compound  space group  system  lab value  method  remark  result
SrPd2In  P63/mmc  -1% uniaxial strain along [11-20]  -  HSE  -  density of states within about 0.2 eV of the Fermi level 0.376 states/eV per atom; energy relative to the unstrained cell 0.965 meV/atom; uniaxial stress, positive in tension -1.190 GPa
Ta2RuNi  P4/mmm  -  -  r²SCAN  -  density of states within about 0.2 eV of the Fermi level 0.802 states/eV per atom; mean Fermi velocity 5.013 10⁵ m/s
BaZrCo2  P4/mmm  -  -  r²SCAN  -  density of states within about 0.2 eV of the Fermi level 0.658 states/eV per atom; mean Fermi velocity 4.488 10⁵ m/s; spin polarisation near the Fermi level 9.64 %; largest spin moment on one atom 1.409 μB
MoP2  Cmc21  +6.75% shear strain between [001] and [010]  -  SOGGA11  -  density of states within about 0.2 eV of the Fermi level 0.181 states/eV per atom; energy relative to the unstrained cell 30.88 meV/atom; shear stress 9.838 GPa
gamma''-NbNi3  I4/mmm  -  -  SG4  -  density of states within about 0.2 eV of the Fermi level 0.414 states/eV per atom; mean Fermi velocity 4.049 10⁵ m/s
Y2RhPd  Fm-3m  -  -  GGA-PBEsol  -  density of states within about 0.2 eV of the Fermi level 0.522 states/eV per atom; mean Fermi velocity 6.483 10⁵ m/s; Drude plasma energy (mean over directions) 5.646 eV; resistivity times mean free path, ρλ (mean over directions) 10.72 10⁻¹⁶ Ω m²
Hf3NbC2N2  P-6m2  constrained to the Hf3ZrC2N2 lattice  -  GGA-PBEsol  -  density of states within about 0.2 eV of the Fermi level 0.246 states/eV per atom
HfZr3N  Pm-3m  -  -  BEEF-vdW  -  density of states within about 0.2 eV of the Fermi level 0.878 states/eV per atom
Heusler ScCo2Sn  -  -  ordered moment = 0.55 μB (for Co, magnetization at 5 K)  DFT-LDA  -  density of states within about 0.2 eV of the Fermi level 0.468 states/eV per atom; mean Fermi velocity 3.556 10⁵ m/s; spin polarisation near the Fermi level 56.67 %; largest spin moment on one atom 0.588 μB
Ti4SbN2S  P-6m2  on the lattice of Ti4AsN2S  -  BEEF-vdW  -  density of states within about 0.2 eV of the Fermi level 0.422 states/eV per atom
Zr3Ga  P6_3/mmc  -  -  r²SCAN  -  density of states within about 0.2 eV of the Fermi level 0.825 states/eV per atom
SrCuPtSn2  I-4m2  constrained to the SrCuPtGe2 lattice  -  optB88-vdW  -  density of states within about 0.2 eV of the Fermi level 0.440 states/eV per atom
BaMn2Sb2  I4/mmm  under uniaxial strain of +1% in the [100] direction  BaMn2Sb2 (I4/mmm): ordered moment = 3.83 μB (for Mn, at 6 K, by neutron diffraction, on a single crystal)  DFT-LDA  not the ground state  density of states within about 0.2 eV of the Fermi level 1.067 states/eV per atom; spin polarisation near the Fermi level -29.39 %; largest spin moment on one atom 3.144 μB
Ru2ZnAl3  Cmmm  -  -  DFT-LDA  -  density of states within about 0.2 eV of the Fermi level 0.354 states/eV per atom
W3Ru  Immm  -  -  r2SCAN+SOC  -  density of states within about 0.2 eV of the Fermi level 0.757 states/eV per atom; mean Fermi velocity 4.307 10⁵ m/s
ZnPt2Si2  C2/m  constrained to the MgPt2Si2 lattice  -  HSE12  -  density of states within about 0.2 eV of the Fermi level 0.262 states/eV per atom
AuAgSb4  P2/m  -  -  HSE  doubtful: the k-mesh, or the interpolation on it, may be too coarse  density of states within about 0.2 eV of the Fermi level 0.383 states/eV per atom
SiGe2  Pnnm  -  -  HSE  -  density of states within about 0.2 eV of the Fermi level 0.258 states/eV per atom
Mg2IrPtCu4  I4/mmm  -  -  DFT-LDA  -  density of states within about 0.2 eV of the Fermi level 0.305 states/eV per atom
MnP-type WP  -  under uniaxial strain of +2% in the [100] direction, other dimensions fixed  -  r2SCAN+SOC  -  density of states within about 0.2 eV of the Fermi level 0.403 states/eV per atom; energy relative to the unstrained cell 5.858 meV/atom; uniaxial stress, positive in tension 6.171 GPa
GaInBi2  R3m  -  -  r²SCAN  -  density of states within about 0.2 eV of the Fermi level 0.087 states/eV per atom
LaW2Al4  I4/mmm  -  -  optB88-vdW  -  density of states within about 0.2 eV of the Fermi level 0.531 states/eV per atom
Ca3Ag2Ga  Cmmm  -  -  GGA-PBEsol  -  density of states within about 0.2 eV of the Fermi level 0.560 states/eV per atom; shear modulus (Hill average) 23.06 GPa; Young's modulus (Hill average) 58.74 GPa; Drude plasma energy (mean over directions) 4.498 eV; resistivity times mean free path, ρλ (mean over directions) 16.07 10⁻¹⁶ Ω m²; Poisson's ratio (Hill average) 0.273
MnOsAl  P4/nmm  +2% uniaxial strain along [100]  -  MS2  -  density of states within about 0.2 eV of the Fermi level 0.743 states/eV per atom